* Zr3O (P6322), +1% (10-10) biaxial strain: PBEsol energy relative to the unstrained cell 2.188 meV/atom, mean in-plane stress, positive in tension 2.163 GPa
* Mn2FeB2O6 (Pnnm): r²SCAN net moment 0.00 μB/atom
* YScAlN3 (Imm2), +2.4% biaxial strain in the (001) plane: r²SCAN hole mass (harmonic mean over directions) 0.469 m_e, energy relative to the unstrained cell 17.34 meV/atom, mean in-plane stress, positive in tension 9.883 GPa
* bismuth(III) telluride, 2D sheet: PBE ionization energy 5.44 eV
* Pb3Se2Te (I4/mmm): PBE volume 31.8 Å³/atom
* Cd4HgTe5 (R3m): Stillinger-Weber (force field) volume 33.9 Å³/atom
* 2H-SiC (P63mc): PBE volume 10.5 Å³/atom; vs expt.: volume 10.34 Å³/atom (diffraction)
* CaCuSe2 (P4/mmm): PBEsol (remark: without LO-TO splitting) top optical phonon 247 cm-1
* Ca3SiSe (P3m1): r²SCAN volume 28.7 Å³/atom
* rutile GeO2 (P42/mnm), -1% biaxial strain in the (001) plane: PBEsol lattice constant a 4.382 Å, lattice constant c 2.906 Å, density 6.228 g/cm³, mean distance to the nearest neighbour 1.887 Å, shortest distance from Ge to its first shell of neighbours 1.887 Å, longest distance from Ge to its first shell of neighbours 1.894 Å; vs expt.: unstrained GeO2 (tetragonal, P42/mnm): a = 4.4, c = 2.9 Å, density 6.239 g/cm³ (298 K)
* indium(III) arsenide (P63mc), keeping the InP lattice: LDA shear modulus (Hill average) 24.29 GPa, Young's modulus (Hill average) 67.16 GPa, elastic constant C11 128.9 GPa, elastic constant C12 85.24 GPa, elastic constant C13 67.86 GPa; vs expt.: unstrained InAs (F-43m): Young's modulus 74 GPa; unstrained InAs (zincblende, F-43m): shear modulus 31.4 GPa (isotropic polycrystal average)
* KCaWNbO6 (F-43m), external pressure of 5 GPa: PBE density of states within about 0.2 eV of the Fermi level 0.235 states/eV per atom
* CuAu-ordered Ga2PAs: PET-OMAD-S (machine-learned potential) volume 21.4 Å³/atom
* magnesium germanium nitride (P3m1), -0.5% (0001) biaxial strain: PBE energy relative to the unstrained cell 0.737 meV/atom, mean in-plane stress, positive in tension -1.544 GPa
* Ni20B6Sn3 (Fm-3m): PBE energy of formation -0.27 eV/atom
* Fe2Co2Pd3Ni (P2/m), -1.6% (001) biaxial strain: PBE volume 12.7 Å³/atom
* LiLaMo2O8 (I-4): HSE06@PBE calculated band gap 5.29 eV
* HfPtSe2Te2 (P2/m): r²SCAN volume 27.0 Å³/atom
* Ba2SbTaO6 (P4/mmm): PBEsol energy of formation -2.52 eV/atom
* CdTiBi2 (R3m): PW91 volume 30.1 Å³/atom
* arsenic monosulfide (P63mc): r2SCAN+rVV10 (remark: doubtful: it includes the strain energy of another functional's geometry) energy relative to the P21/c structure 609.5 meV/atom
* BaCaZr2O6 (Pm): PBE volume 14.9 Å³/atom
* indium monosulfide (Fm-3m): SevenNet-l3i5 (machine-learned potential) longitudinal speed of sound in a polycrystal 3.650 km/s, transverse speed of sound in a polycrystal 1.854 km/s, elastic Debye temperature 218.9 K
* ScAlN2 (R-3m), -1% (10-10) biaxial strain: PBEsol lattice constant c 14.53 Å, density 4.324 g/cm³, mean distance to the nearest neighbour 2.091 Å, shortest distance from N to its first shell of neighbours 2.064 Å, longest distance from N to its first shell of neighbours 2.188 Å, strain normal to the (10-10) plane 0.540 %